HSE06 run on MgTi2O4 [Fd-3m], +2% uniaxial strain along [001] finished: calculated band gap = 0.0 eV
BLYP+U run on GeK₂O₄Zn [#82] finished: calculated band gap = 3.0 eV
HSE06 run on InGa2P3 [I-4m2] finished: calculated band gap = 2.0 eV
HSE06 run on chalcopyrite zinc tin nitride, at 7.5 GPa finished: calculated band gap = 1.4 eV
r²SCAN run on As₂Ba₄BrH [#166], +3% biaxial strain in the (0001) plane, other dimensions held finished: calculated band gap = 1.7 eV
HSE06 run on BaPb2F6 [Immm] finished: calculated band gap = 5.8 eV
PBEsol run on BeK₂P₂Rb₂ [#160] finished: calculated band gap = 1.0 eV
HSE06 run on AuInZr [#216], on the lattice of TiAuIn finished: calculated band gap = 0.8 eV
PBEsol run on Ruddlesden–Popper O₁₀Sr₄Ti₃, +0.8% biaxial strain in the (110) plane finished: calculated band gap = 1.8 eV [measured: O10Sr4Ti3 (I4/mmm): band gap 3.39 eV (film, 49.3 nm, in the basal plane, ellipsometry and reflectivity)]
GLLB-SC run on HSY [#194], -2% biaxial strain in the (11-20) plane finished: calculated band gap = 3.6 eV
GW (G0W0 from HSE06) run on BeCdSe₂ [#122] finished: calculated band gap = 3.3 eV
HISS run on Ru₂Ta₂W₃ [#166] finished: calculated band gap = 0.0 eV
HSE06 run on Al₂Si₂Y [#12] finished: calculated band gap = 0.0 eV [measured: Al2Si2Y (CaAl2Si2 type, P-3m1): band gap 0 eV (a metal, no gap)]
PBEsol run on NiPd₈RuV₂ [#12] finished: calculated band gap = 0.0 eV
DSH run on magnesium thioindate (MgIn₂S₄) [#121] finished: calculated band gap = 3.5 eV
RS-DDH run on RbKAu2SeS [Amm2] finished: calculated band gap = 3.4 eV
DD-RSH-CAM run on MgAl2HfO6 [R3] finished: calculated band gap = 8.6 eV
HSE06 run on ditantalum silicide (Ta₂Si) [#140], +2.4% uniaxial strain along [100], other dimensions held finished: calculated band gap = 0.0 eV [measured: unstrained Ta2Si (I4/mcm): band gap 0 eV (metallic, no gap)]
HLE17 run on GeSi₃ [#63] finished: calculated band gap = 1.3 eV
DD-PBE0 run on As₂BaO₁₁V₂ [#166] finished: calculated band gap = 1.8 eV
r²SCAN+rVV10 run on GeBi2Te4 [R-3m], -1.5% uniaxial strain along [0001] finished: calculated band gap = 0.7 eV [measured: unstrained GeBi2Te4 (R-3m): band gap 0.2 eV (0 K)]
HSE06 run on Al₄Ge₂LaNi [#166], -2% biaxial strain in the (0001) plane finished: calculated band gap = 0.0 eV
SCAN0 run on CdTe₃Zn₂ [#156] finished: calculated band gap = 2.6 eV
rMS-RPBEl run on SnZn [#187] finished: calculated band gap = 0.0 eV